DFT results

According to HSE06+D3, C2H7N3S2 in P-1 has a calculated E_g^dir of 2.620 eV.
According to hybrid DFT (HSE06), hcp Sn in P63/mmc has a N(E) within ~0.2 eV of E_F of 0.434 states/eV per atom and an average band velocity magnitude at E_F of 14.45 10⁵ m/s.
At the PET-OMat-S (machine-learned potential) level, Fe2OsB3 in R32 shows a lowest zone-center optical phonon frequency (negative if imaginary) of 220.9 cm-1.
At the HSEsol level, ordered Mg0.25Hg0.75S0.5Te0.25Se0.25 in Pm shows a calculated E_g^dir of 0.333 eV.
At the PET-OMat-S (machine-learned potential) level, Co4PtCu in P-6 shows a ΔE_f of 0.02 eV atom⁻¹.
At the PET-MAD-S 1.6 (machine-learned potential) level, HgCu5 in P4/mmm shows a total energy with respect to the P-62m structure of -11.36 meV per atom.
At the r2SCAN+SOC level, La3Zn4Si2 in P-62m (in the unit cell of Sc3Zn4Si2) shows a N(E) within ~0.2 eV of E_F of 0.420 states/eV per atom.
According to DFT (r2SCAN), NiCrSb2 in P63/mmc (remark: not the ground state) has a calculated band gap of 0.00 eV.
According to mBEEF, VRuCoAl in P4mm has a magnetization M of 0.29 μB per atom.
At the GLLB-SC level, brannerite-type zinc metavanadate shows a calculated band gap of 3.57 eV. As measured, it has a band gap of 2.09 eV (powder, diffuse reflectance).
At the DFT (PBEsol) level, LiTiPtGa in P-43m shows a ΔE_f of -0.57 eV atom⁻¹.
At the HSE06+D3 level, carbon ditelluride in Pbcn (at 1.5 GPa) shows a lowest zone-center optical phonon frequency (negative if imaginary) of 10.89 cm-1.
At the DFT (PBEsol) level, ordered CdS0.1Se0.1Te0.8 in C2/m shows a ⟨d⟩ from the Cd site to its 6 NNs of 2.954 Å.
At the DFT (r2SCAN) level, Ge3SeTe2 in I4/mmm shows an a-axis length of 4.149 Å, a lattice constant c of 17.54 Å, a theoretical density of 6.072 g/cm³ and an average nearest-neighbor distance ⟨d_NN⟩ of 2.875 Å.
At the r2SCAN+rVV10 level, RuCo4Al5 in P4/mmm shows a ΔE_f of -0.56 eV atom⁻¹.
At the DFT (PBEsol) level, indium sulphide in P21/m shows a theoretical density of 4.702 g/cm³, an average nearest-neighbor distance ⟨d_NN⟩ of 2.542 Å, an a-axis length of 6.515 Å, a lattice parameter b of 3.837 Å, a lattice constant c of 9.249 Å and a lattice angle β of the conventional cell of 95.64 degrees. When In2S3 (β, I41/amd) is measured, the density is 4.613 g/cm³ (single crystal).
According to hybrid DFT (HSE06), Na2CdSiSeS3 in P2 has a theoretical density of 3.419 g/cm³, an average nearest-neighbor distance ⟨d_NN⟩ of 2.422 Å, an a-axis length of 6.508 Å, a lattice parameter b of 7.479 Å, a lattice constant c of 7.219 Å and a lattice angle β of the conventional cell of 91.37 degrees.
According to vdW-DF2, tantalum(IV) selenide in R-3m (uniaxially strained by +0.8% along [1-100]) has a V/N of 25.8 Å3/atom. Measurements on unstrained TaSe2 (P63/mmc) find a volume of 21.67 Å³/atom (diffraction).
According to DFT (r2SCAN), Ga2AlBN4 in Pm has a conduction-band effective mass of 0.30 mₑ.
According to optB88-vdW, W8Pt in I4/mmm (at 4 GPa) has a N(E) within ~0.2 eV of E_F of 0.814 states/eV per atom.
According to hybrid DFT (HSE06), ZrPtSb in Pnma has a V/N of 19.6 Å3/atom.
According to vdW-DF-cx, Mg2Zn5STe6 in Cm (remark: doubtful: it includes the strain energy of another functional's geometry) has a ΔE_f of -0.49 eV atom⁻¹.
According to GW (G₀W₀@r2SCAN), Pb2SnHf3O9 in Cmmm (in the unit cell of Pb2SnTi3O9) has a calculated band gap of 2.76 eV.
At the r2SCAN-L level, TiAlMo5 in Fmm2 (at 6 GPa) shows a N(E) within ~0.2 eV of E_F of 0.713 states/eV per atom.